Calculated properties

Compound, Space group, Case, lab value, Theory, Volume [Å³ per atom]
L12 Ni3Ge, Pm-3m, at 12 GPa, -, SevenNet-0 (machine-learned potential), 10.7
cadmoselite (CdSe), -, -, volume = 28.05 Å³/atom (diffraction), PBE+D3, 28.4
A15 V3As, -, -, -, PBEsol, 12.8
3R-CaSi2, R-3m, -, CaSi2 (P-3m1): volume = 22.25 Å³/atom (diffraction), AM05, 21.9
NaCl-type BaO, -, -, -, LDA, 20.3
ordered Ge0.5Si0.5C, "R3m, No. 160", +3% (0001) biaxial strain, -, PBEsol, 12.2
NaTiSe2 (sodium titanium selenide), "R-3m, No. 166", -, -, LDA, 19.5
LaRh3B2 (lanthanum rhodium boride), "P6/mmm, No. 191", -, volume = 13.63 Å³/atom (diffraction), PBE, 13.8
wurtzite SiC, -, +1% (10-10) biaxial strain, unstrained SiC (P63mc): volume = 10.34 Å³/atom (diffraction), Tersoff (force field), 10.3
gamma-TiAl, P4/mmm, +1% uniaxial strain along [110], -, LDA, 15.4
face-centered cubic Pb, -, at 4 gigapascals, Pb (Fm-3m) at ambient pressure: volume = 30.33 Å³/atom (diffraction), MEAM (force field), 28.1
MgCN2, "R-3m, No. 166", +2.4% (0001) biaxial strain, -, PBE, 11.8
IrSe2, P42/mnm, -, IrSe2 (Pnma): volume = 19.35 Å³/atom (diffraction), PET-MAD-S 1.6 (machine-learned potential), 20.5
ordered Mg0.5Zn0.5O, "R-3m, No. 166", +1.5% (11-20) biaxial strain, -, rigid-ion Morse (force field), 9.5
antifluorite Li2Te, Fm-3m, -, volume = 22.93 Å³/atom (diffraction), PET-OMAD-S+D3(BJ) (machine-learned potential), 20.8
β-HgS, F-43m, at 3 GPa, HgS (F-43m) at ambient pressure: volume = 25.05 Å³/atom (diffraction), PBEsol, 24.4
Cs2PtI6, Fm-3m, -, volume = 38.59 Å³/atom (diffraction), r²SCAN, 43.0
B1 LiCl, -, -, volume = 17.00 Å³/atom (diffraction), optB88-vdW, 16.6
B3 ZnO, -, -, "ZnO (P63mc): volume = 11.90 Å³/atom (298 K, diffraction)", revPBE+D3(BJ), 12.1
Ta, "Im-3m, No. 229", at 16 gigapascals, Ta (Im-3m) at ambient pressure: volume = 18.01 Å³/atom (diffraction), EAM (force field), 16.8
ordered InSb0.25P0.75, "P-43m, No. 215", -, -, SCAN, 27.6
perovskite CsCdF3, -, -, -, optB88-vdW, 18.6
Ca-Hg compound CaHg, "R-3m, No. 166", -, -, PBEsol, 25.8
Ta3WC2 (tantalum tungsten carbide), "P3m1, No. 156", -, -, r²SCAN, 13.4